First-principles data

SevenNet-l3i5 (machine-learned potential) predicts that B$_{4}$C$_{2}$CoIr$_{3}$La$_{2}$ (C222) has a formation energy of -0.55 eV per atom.
PET-OMat-S (machine-learned potential) gives MoTiCSi (R3m) (at 1.5 GPa) a volume of 12.9 Å³ per atom.
DFT-r2SCAN gives Hg$_{7}$In (Fm$\bar{3}$m) a lattice constant a of 9.485 Å, a density of 11.82 g/cm³ and a mean distance to the nearest neighbour of 3.353 Å.
DFT-r2SCAN gives O$_{6}$Pb$_{2}$SnZr (P4mm) (fixed Pb$_{2}$ZrTiO$_{6}$ cell) a calculated band gap of 2.74 eV.
RPA@r2SCAN gives FeNb$_{6}$W (Amm2) (remark: doubtful: it includes the strain energy of another functional's geometry) a formation energy of 0.02 eV per atom.
DFT-PBEsol gives Co$_{3}$Ta (R$\bar{3}$m) a volume of 11.5 Å³ per atom. As measured, it has a volume of 12.21 Å³/atom (diffraction).
revTPSS predicts that SnTe$_{3}$ (P4/mmm) has a formation energy of -0.10 eV per atom.
DFT-PBEsol gives Ge$_{2}$O$_{8}$SiSn (P$\bar{4}$) a density of 3.445 g/cm³, a mean distance to the nearest neighbour of 1.731 Å, a lattice constant a of 5.066 Å, a lattice constant c of 7.887 Å and a mean distance from the O site to its 2 nearest neighbours of 1.781 Å.